DFT (PBEsol) predicts that YSc₃As₃S (Amm2) has an atomic volume of 20 Å³ per atom.
HSEsol gives Zr₂HfN (P6₃/mmc) an atomic volume of 17 Å³ per atom.
CHGNet 0.3.0 (machine-learned potential) gives CoSn₂ (cobalt distannide) (I4/mcm) (under uniaxial strain of -3% in the [110] direction) an atomic volume of 19 Å³ per atom. In experiments on unstrained CoSn2 (I4/mcm), the volume is 18.42 Å³/atom (diffraction).
HSE06 hybrid DFT gives Si₂GeSn (Cm) an atomic volume of 19 Å³ per atom.
revTPSS predicts that Sc2O (P-3m1) has an atomic volume of 16 Å³ per atom.
DFT (PBEsol) gives Be2Zn2Se3S (Cm) an atomic volume of 19 Å³ per atom.
rVV10 gives Ca2In2S5 (P-3m1) (-0.8% biaxial strain in the (0001) plane) an atomic volume of 25 Å³ per atom.
DFT (PBEsol) gives Ca₄MgTe₅ (Immm) an atomic volume of 30 Å³ per atom.
SevenNet-l3i5 (machine-learned potential) gives L12 FePd₃ an atomic volume of 15 Å³ per atom.
DFT (PBEsol) gives GaAl2N3 (P4/nmm) (-2.4% biaxial strain in the (110) plane) an atomic volume of 8 Å³ per atom.
optB86b-vdW gives RbKLiAs (P2₁/m) an atomic volume of 31 Å³ per atom.
r2SCAN meta-GGA predicts that FeSi-type manganese monosilicide (+2.25% (001) biaxial strain) has an atomic volume of 12 Å³ per atom. When unstrained MnSi (P213) is measured, the volume is 11.82 Å³/atom (diffraction).
DFT-LDA gives Sc₄Au₃In (R3̄m) an atomic volume of 19 Å³ per atom.
PET-OMat-S (machine-learned potential) gives In₄Ga₃P₃As₄ (R3m) (under uniaxial strain of +1.5% in the [0001] direction) an atomic volume of 26 Å³ per atom.
rVV10 gives ZrPtS₃Se (Cm) an atomic volume of 22 Å³ per atom.
rMS-RPBEl predicts that TiAuZn₄ (P6/mmm) has an atomic volume of 15 Å³ per atom.